First-principles data

formula	symmetry	case	theory	remark	result	experiment
PuNi₃	R3̄m	-	GGA-PBEsol	doubtful	net spin moment 1.1 μ_B/atom	-
TiMoNiAl₅	P2	-	HSE	-	calculated Eg 0.0 eV	-
MnAl6	Cmcm	-1.5% uniaxial strain along [001]	r²SCAN	-	unit-cell edge length a 7.502 Å; b-axis length 6.437 Å; cell length c 8.600 Å; theoretical density 3.467 g/cm^3; mean NN distance 2.477 Å; d_min(Mn–first shell) 2.414 Å	MnAl6 (Cmcm): a = 7.552, b = 6.498, c = 8.87 Å (on the paper's own axes); unstrained MnAl6 (Cmcm): density 3.31 g/cm³ (X-ray density, X-ray diffraction)
MgZn₄O₅	Immm	+2% biaxial strain in the (001) plane	r²SCAN	-	electron effective mass m* 0.23 m₀	-
EuPtAl₂	Cmcm	-	GGA-PBEsol	-	unit-cell edge length a 4.201 Å; b-axis length 10.62 Å; cell length c 7.173 Å; theoretical density 8.322 g/cm^3; mean NN distance 2.643 Å; smallest separation between any platinum atom and another atom 2.547 Å	-
TaZr2S2Se4	P3m1	-	rev-vdW-DF2	-	enthalpy of formation -1.1 eV atom⁻¹	-
Na₂MnF₆	P3̄1m	spins alternating (11-20) planes	TM	doubtful: it includes the strain energy of another functional's geometry	energy referenced to the solution from a ferromagnetic initial guess -3.16 meV per Mn atom	-
oxygen	P4₁2₁2	at 6 GPa	PBEsol+D3	-	net spin moment 1.0 μ_B/atom	-